DFT results

Formula & Space group & System & Functional & Remark & Result & experimental value \\
\hline
CoPdTi$_{2}$ & P4/mmm, no. 123 & titanium-site hafnium (Hf$_\text{Ti}$), sublattice concentration 1/16 & r2SCAN meta-GGA & doubtful & substitution energy 0.0 eV & - \\
Au$_{4}$Pd$_{3}$Y & Immm, no. 71 & (100) slab, film 9.9 angstroms in thickness & TM & - & calculated band gap 0.0 eV & - \\
Ga$_{4}$S$_{3}$Se & C2/m, no. 12 & gallium-site lead (Pb$_\text{Ga}$) (site 4 of 4), sublattice concentration 1/24 & r2SCAN+rVV10 & - & substitution energy 2.1 eV & - \\
IrO$_{5}$V & C2/c, no. 15 & neutral iridium vacancy (Vac$_\text{Ir}$), 28-atom supercell & v2-sregTM & - & density of states within about 0.4 eV of the Fermi level 0.379 states/eV per atom; spin polarisation near the Fermi level -2.57 %; net spin moment of the cell 0.957 μB; largest spin moment on one atom 0.758 μB & - \\
Al$_{5}$In$_{3}$N$_{8}$ & Cm, no. 8 & aluminum-site lead (Pb$_\text{Al}$) (site 4 of 5), sublattice concentration 1/10 & HLE17 & doubtful: the moment doesn't fit the electron count, so bands are partly filled on this k-mesh & net spin moment of the cell 0.883 μB; largest spin moment on one atom 0.214 μB & - \\
BCrZr & P4/nmm, no. 129 & - & r2SCAN meta-GGA & - & volume 13 Å³ per atom & - \\
cassiterite (O$_{2}$Sn) & - & - & revTPSS & - & electron effective mass 0.19 electron masses & electron mass 0.3 m_e (density-of-states) \\
Mg$_{2}$Rh & Cmcm, no. 63 & (001) slab, film 13.4 angstroms in thickness & r2SCAN meta-GGA & - & calculated band gap 0.0 eV & - \\
Ga$_{2}$GeSr$_{2}$ & C2/m, no. 12 & - & GGA-PBEsol & - & density of states within about 0.2 eV of the Fermi level 0.383 states/eV per atom; shear modulus (Hill average) 30.12 GPa; Young's modulus (Hill average) 72.78 GPa; Poisson's ratio (Hill average) 0.208; longitudinal speed of sound in a polycrystal 4.089 km/s; transverse speed of sound in a polycrystal 2.482 km/s & - \\
NaCd2GaO4 & I-42m & neutral O vacancy, 40-atom cell, from the pure elements & r2SCAN+D3(BJ) & - & formation energy 3.6 eV & - \\
BaCdOS & P6$_{3}$mc, no. 186 & (11$\bar{2}$0) slab, film 8.3 angstroms in thickness & HSE06 hybrid DFT & - & surface energy 0.5 J/m² & - \\
O$_{4}$SnZr & C2/c, no. 15 & (110) slab, film 9.2 angstroms in thickness & r2SCAN meta-GGA & - & calculated band gap 3.4 eV & - \\
GaMg$_{3}$Zn$_{8}$ & Cm, no. 8 & neutral magnesium vacancy (V$_\text{Mg}$) (next to 4 Mg and 12 Zn), 36-atom supercell, elemental reference states & PET-OMAD-S (machine-learned potential) & - & formation energy 1.0 eV & - \\
Hf$_{2}$N$_{3}$Sc & P$\bar{3}$m1, no. 164 & (10$\bar{1}$0) slab, film 8.2 angstroms in thickness & r2SCAN meta-GGA & - & work function 4.1 eV & - \\
Ta3Ni2 & I4/mmm & - & PBEsol+DMFT & - & largest lasting moment of a d shell in the paramagnet 0.046 μB; largest instantaneous moment of a d shell 1.042 μB; mass enhancement of the quasiparticles 1.085 & - \\
CoHfNi$_{4}$ & F$\bar{4}$3m, no. 216 & neutral hafnium vacancy (V$_\text{Hf}$), 24-atom supercell, elemental reference states & HSE06 hybrid DFT & doubtful: it includes the strain energy of another functional's geometry & formation energy 4.6 eV & - \\
BCo$_{2}$ & I4/mcm, no. 140 & - & r2SCAN meta-GGA & - & volume 9 Å³ per atom & volume 8.85 Å³/atom (diffraction) \\
NiIn5 & I4/mcm & Ge substituting for In (10-fold site), 1 in 20 & N12 & doubtful: it includes the strain energy of another functional's geometry & substitution energy 0.1 eV & - \\
Co$_{3}$FeNi$_{8}$ & P$\bar{3}$1m, no. 162 & - & HSEsol & - & calculated band gap 0.0 eV & - \\
CdCu$_{2}$SiTe$_{4}$ & Fmm2, no. 42 & - & GGA-PBEsol & - & hole mass (harmonic mean over directions) 0.127 m_e & - \\
AlIn$_{2}$NP$_{2}$ & P1, no. 1 & nitrogen-site sulfur (S$_\text{N}$) (next to 4 In), sublattice concentration 1/4 & HSE06 hybrid DFT & - & calculated gap between filled and empty levels 0.000 eV & - \\
orthorhombic IrSi & - & (010) slab, film 4.9 angstroms in thickness & SevenNet-l3i5 (machine-learned potential) & - & surface energy 1.6 J/m² & - \\
NO$_{3}$Sc$_{3}$ & P2$_{1}$/m, no. 11 & - & vdW-DF3-opt1 & - & calculated widest gap near the Fermi level 1.158 eV; calculated gap between filled and empty levels 1.158 eV & - \\
Ti3Pd4In2 & P-3m1 & - & LDA+SOC & - & density of states within about 0.2 eV of the Fermi level 0.916 states/eV per atom; largest spin moment on one atom 0.065 μB; largest orbital moment on one atom, in size 0.000 μB & - \\